DFT results

Formula; Symmetry; System; Method; Remark; Result; measured
TiO2-II; Pbcn; -; LAK; doubtful: it includes the strain energy of another functional's geometry; formation energy per atom -3.4 eV atom⁻¹; TiO2 (P42/mnm): formation enthalpy -943.9 kJ/mol, or -3.261 eV/atom (298 K, CODATA review of thermochemical data)
TiTaCAl; R3m; +1.5% axial strain in the [11-20] direction; PET-MAD-S 1.6 (machine-learned potential); -; V/N 14 Å^3/atom; -
Hg3Bi2; P-3m1; -; PBE; -; formation energy per atom 0.1 eV atom⁻¹; -
CuAu-ordered CuInS2; P-4m2; -1% uniaxial strain along [100]; PET-OMAD-S (machine-learned potential); -; wavenumber of the lowest-lying optical phonon at the Brillouin zone centre (negative if imaginary) 60.94 1/cm; -
ordered GaTe0.5Se0.5; R3m; -; MACE-MPA-0+D3(BJ) (machine-learned potential); -; V/N 27 Å^3/atom; -
B2 LaMg; Pm-3m; -; r2SCAN; -; "DOS near EF (about ±0.2 eV) 1.037 states/eV per atom; mean magnitude of the group velocity on the Fermi surface 3.515 10⁵ m/s"; -
InBN2; Amm2; -; rev-vdW-DF2; -; formation energy per atom 0.1 eV atom⁻¹; -
Ba2CeMoO6; P4/mmm; -; PBEsol; -; DOS near EF (about ±0.2 eV) 0.325 states/eV per atom; -
ordered NbAs0.25P0.75; C2; (010) plane strained biaxially by +2.25%; PET-MAD-S 1.6 (machine-learned potential); -; "strain energy Es 15.44 meV atom⁻¹; mean in-plane stress (negative in compression) 6.668 GPa"; -
La4CuGaO8; C2/m; -; SevenNet-0 (machine-learned potential); -; formation energy per atom -2.8 eV atom⁻¹; -
Sc2AgTiN4; P-6m2; (0001) plane strained biaxially by -0.5%; PET-OMAD-S (machine-learned potential); -; "strain energy Es 0.576 meV atom⁻¹; mean in-plane stress (negative in compression) -1.486 GPa"; -
HgZnTe2; P63mc; -; Stillinger-Weber (force field); -; V/N 31 Å^3/atom; -
GdNi; Cmcm; -3.6% uniaxial strain along [001]; PBE; -; "longest center-to-vertex distance in the Gd coordination polyhedron 3.058 Å; average lateral strain 1.739 %"; -
HfS2; -; sheet, on the lattice of PtS2; HSE06@PBE; -; electron affinity (EA) 4.8 eV; -
SrB6; Pm-3m; -; PBEsol; -; "modulus of rigidity (Hill average) 111.7 GPa; modulus of elasticity (Hill average) 269.3 GPa; C11 426.9 GPa; C12 15.01 GPa; C44 72.31 GPa"; -
cubic BaSnO3; Pm-3m; -; PBE; -; "a 4.189 Å; mass per unit volume 6.870 g cm⁻³; mean distance to the closest neighbouring atom 2.268 Å"; a = 4.116 Å (cubic perovskite), density 7.24 g/cm³ (cubic, 298 K)